- niobium arsenide (NbAs) in P6$_{3}$/mmc: PET-OMAD-S (machine-learned potential) volume per atom 17.4 Å3/atom [experimental value: NbAs (I41md): volume = 17.39 Å³/atom (diffraction)]
- calcite calcium carbonate: HSE06@PBE theoretical E$_{g}$ (direct) 7.382 eV
- TiAl3-type Ga$_{3}$Ta: DFT-PBEsol density of states N(E) averaged over approximately E$_{F}$ ± 0.2 eV 0.194 states/eV per atom, average v$_{F}$ 3.749 10⁵ m/s, isotropically averaged Drude plasma energy 2.704 eV, c-axis Drude plasma frequency 2.670 eV, (ρλ)_avg over directions 35.41 10⁻¹⁶ Ω m², ρλ figure of merit for basal-plane transport 38.12 10⁻¹⁶ Ω m²
- Al$_{2}$PtRh in P4/mmm: DFT-PBEsol density of states N(E) averaged over approximately E$_{F}$ ± 0.2 eV 0.384 states/eV per atom, average v$_{F}$ 5.934 10⁵ m/s, second-order elastic constant C$_{11}$ 216.2 GPa, second-order elastic constant C$_{12}$ 235.3 GPa, second-order elastic constant C$_{13}$ 155.8 GPa, second-order elastic constant C$_{33}$ 336.6 GPa